First-principles data

AlSiCN (#156) was studied in r2SCAN, where its ΔH_f equals -0.93 eV atom⁻¹. Experiment gives MnSe (Fm-3m) a formation enthalpy of -156.5 kJ/mol (powder, 298 K, Knudsen effusion at 1414-1628 K). β-MnSe was studied in r2SCAN+rVV10, where its ΔH_f equals -0.91 eV atom⁻¹. YRe2AlC (Cmcm) was studied in r2SCAN, where its ΔH_f equals -0.36 eV atom⁻¹. Within r2SCAN, SrAl12O19 (#186) is found to have a ΔH_f of -3.32 eV atom⁻¹. Within r2SCAN+rVV10, SnGeSe2 (P21/c) is found to have a ΔH_f of -0.34 eV atom⁻¹. Within r2SCAN, TlCdZn2O4 (#121) is found to have a ΔH_f of -1.19 eV atom⁻¹. ordered Sc0.5Al0.5N (#33) was studied in r2SCAN, where its ΔH_f equals -1.74 eV atom⁻¹. Within r2SCAN, PdAuAl2 (#225) is found to have a ΔH_f of -0.59 eV atom⁻¹. Within r2SCAN, half-Heusler MgAgSb is found to have a ΔH_f of -0.25 eV atom⁻¹. Within r2SCAN+U, MnTiSiO5 (#2) is found to have a ΔH_f of -2.92 eV atom⁻¹. Experiment gives GeSe (Pnma) a formation enthalpy of -50.3 kJ/mol (298.15 K, fluorine combustion calorimetry). α-GeSe (Pnma) was studied in r2SCAN+rVV10, where its ΔH_f equals -0.22 eV atom⁻¹. Bi7Ga2O11 (Cc) was studied in r2SCAN+rVV10, where its ΔH_f equals -1.35 eV atom⁻¹.